First-principles data

Compound  Space group  Case  Functional  Remark  Average volume per atom [Å³ per atom]  measured
α-NiS  P63/mmc  at 10 GPa  r²SCAN  -  12.4  NiS (P63/mmc) at ambient pressure: volume 13.60 Å³/atom (diffraction)
TiMoN  R3m  -  PBEsol  -  11.9  -
cubic BAs  F-43m  +2.4% uniaxial strain along [111]  GFN1-xTB (tight binding)  -  13.3  unstrained BAs (F-43m): volume 13.63 Å³/atom (diffraction)
löllingite (iron diarsenide)  -  -3% uniaxial strain along [100]  PBEsol  -  14.5  unstrained FeAs2 (Pnnm): volume 15.24 Å³/atom (diffraction)
hafnon (hafnium orthosilicate)  -  -  PBE  -  11.1  volume 10.73 Å³/atom (diffraction)
hexagonal titanium molybdenum nitride TiMoN2  P-6m2, hexagonal  -  rSCAN  -  9.8  -
anti-La2O3-type Mg3Sb2  -  -1% uniaxial strain along [11-20]  r²SCAN  -  26.1  unstrained Mg3Sb2 (P-3m1): volume 26.18 Å³/atom (diffraction)
B1 rubidium chloride  -  -  PBE+D3  -  37.7  volume 35.63 Å³/atom (diffraction)
MgAgSb  F-43m  -  r²SCAN  -  23.0  MgAgSb (I-4c2): volume 22.27 Å³/atom (diffraction)
fluorite cadmium(II) fluoride  -  +1.5% biaxial strain in the (001) plane  PBEsol  -  13.2  unstrained CdF2 (Fm-3m): volume 13.03 Å³/atom (diffraction)
chalcopyrite copper gallium telluride  -  -  PET-OMAD-S (machine-learned potential)  -  26.9  -
A15 Nb3Au  -  -  PET-OMat-S (machine-learned potential)  -  18.0  volume 17.56 Å³/atom (diffraction)
rhombohedral B2PSb  R3m, rhombohedral  +2% biaxial strain in the (0001) plane  rev-vdW-DF2  -  15.6  -
Ge2O  P-3m1  -  r²SCAN  doubtful: it relaxed to a cell whose proportions differ from the given one's by over 8%  15.0  -
Ca3NSb  Pm-3m  -  PBE+D3(BJ)  -  22.4  volume 22.87 Å³/atom (diffraction)
CaF2-type platinum dialuminide  -  +3% biaxial strain in the (110) plane  PBE+rVV10L  -  17.7  unstrained PtAl2 (Fm-3m): volume 17.20 Å³/atom (diffraction)
cubic intermetallic ScCuSn  F-43m, cubic  -  PET-MAD-S 1.6 (machine-learned potential)  -  19.8  -
BeTe  F-43m  -1.6% biaxial strain in the (001) plane  GFN1-xTB (tight binding)  -  21.0  -
tetragonal intermetallic TiIrAl  I4mm, tetragonal  -  r²SCAN  -  14.9  -
L11 PtCu  R-3m  +3% uniaxial strain along [0001]  EAM (force field)  -  13.0  -
cubic carbon  Fd-3m, cubic  -2% biaxial strain in the (001) plane  PET-MAD-S 1.6 (machine-learned potential)  -  5.4  unstrained C (Fd-3m): volume 5.67 Å³/atom (diffraction)
2H-CuAlO2  P63/mmc  -  PET-OMAD-S (machine-learned potential)  -  9.9  volume 9.99 Å³/atom (diffraction)
hexagonal intermetallic LiPt  P-6m2, hexagonal  -  PBE  -  14.0  volume 13.62 Å³/atom (diffraction)
rhombohedral magnesium zinc oxide MgZnO2  R3m, rhombohedral  +0.75% biaxial strain in the (0001) plane  PBE+D3  -  12.2  -
tetragonal GeSiC2  P-4m2, tetragonal  -2% biaxial strain in the (100) plane  PBE  -  11.1  -
AlN  Fm-3m  -  PET-OMAD-S (machine-learned potential)  -  8.3  AlN (P63mc): volume 10.43 Å³/atom (diffraction)
RhAgCu2  P4/mmm  -  AM05  -  13.2  -
cubic Sr4S3O  Pm-3m, cubic  -  PET-OMAD-S+D3(BJ) (machine-learned potential)  -  23.7  -
tetragonal titanium diantimonide  I4/mcm, tetragonal  -  PBEsol  -  21.0  volume 21.42 Å³/atom (293 K, diffraction)
wurtzite InN  P63mc  at 4.5 GPa  PBEsol  -  14.9  InN (P63mc) at ambient pressure: volume 15.39 Å³/atom (diffraction)
rock salt tin arsenide  -  at 3 GPa  r²SCAN  -  22.9  -
rock salt lead(II) selenide  -  +2.25% biaxial strain in the (001) plane  r²SCAN  -  30.6  unstrained PbSe (Fm-3m): volume 28.45 Å³/atom (120 K, diffraction)